DFT results

r2SCAN run on BaSrHf2O6 (space group #38) finished: cell volume per atom = 14.1 Å³/atom
PBEsol run on CuAl3 (space group Pm-3m) finished: cell volume per atom = 14.6 Å³/atom
PBEsol run on LaPt2GeSi (space group #25) finished: cell volume per atom = 18.5 Å³/atom
PBEsol run on CoPt2NiSi4 (space group #6), -1% (010) biaxial strain finished: cell volume per atom = 13.2 Å³/atom
PBE run on SiGeS4 (space group P21) finished: cell volume per atom = 25.3 Å³/atom
GFN1-xTB (tight binding) run on Zr2WMoS8 (space group #6) (remark: doubtful: it relaxed to a cell whose proportions differ from the given one's by over 8%) finished: cell volume per atom = 19.1 Å³/atom
PET-MAD-S 1.6 (machine-learned potential) run on Pb3ZrTi2O9 (space group #8) finished: cell volume per atom = 13.4 Å³/atom
PBEsol run on K2CuPCl6 (space group #225) finished: cell volume per atom = 22.8 Å³/atom
CHGNet 0.3.0 (machine-learned potential) run on Ag3Sb (space group #59), -1% (010) biaxial strain finished: cell volume per atom = 19.8 Å³/atom [measured: unstrained Ag3Sb (Pmmn): volume = 19.03 Å³/atom (diffraction)]
r2SCAN run on Al2BN3 (space group #156), under 6 GPa finished: cell volume per atom = 8.8 Å³/atom
r2SCAN run on Ga2PAs (space group #115) finished: cell volume per atom = 21.5 Å³/atom
PBE+D3(BJ) run on MoWS4 (space group #187) finished: cell volume per atom = 17.3 Å³/atom
GFN1-xTB (tight binding) run on GaAlAs2 (space group #1), ordered, space group P1 finished: cell volume per atom = 22.8 Å³/atom
PET-OMat-S (machine-learned potential) run on MgMn6Sn6 (space group #191) finished: cell volume per atom = 17.7 Å³/atom
r2SCAN run on TiO2 (space group #137) finished: cell volume per atom = 9.8 Å³/atom [measured: TiO2 (P42/mnm): volume = 10.41 Å³/atom (diffraction)]
PBEsol run on TaWMo2N4 (space group #156) finished: cell volume per atom = 10.0 Å³/atom